Computed values

K₂TiOS₂ in C2/c; DFT (r2SCAN); mean atomic volume 23 A^3/atom
InUI6 in C2/m; r²SCAN+rVV10; mean atomic volume 42 A^3/atom
Tl₃Mn₂ZrSe₆ in C2/m; r²SCAN+rVV10; mean atomic volume 25 A^3/atom
Li₄PdSn in Cmcm; DFT (r2SCAN); mean atomic volume 16 A^3/atom
CaMnSe₂ in P-3m1; DFT (r2SCAN); mean atomic volume 23 A^3/atom
ReP₂H₈Br₆ in Fm-3m; r²SCAN+rVV10; mean atomic volume 19 A^3/atom
Sc₅Te₄ in I4/m; r²SCAN+rVV10; mean atomic volume 27 A^3/atom
Sr₂PdZn₄Ge₃ in P-4m2; DFT (r2SCAN); mean atomic volume 20 A^3/atom
CeReB₄ in Pbam; DFT (r2SCAN); mean atomic volume 11 A^3/atom; vs measured: volume 10.56 Å³/atom (diffraction)
Ca₃IrSn₃ in C2/m; DFT (r2SCAN); mean atomic volume 27 A^3/atom
TiOBr in Pmmn; r²SCAN+U+rVV10; mean atomic volume 19 A^3/atom; vs measured: volume 18.77 Å³/atom (diffraction)
Hf₃Fe₂Zn₃ in P-62m; DFT (r2SCAN); mean atomic volume 17 A^3/atom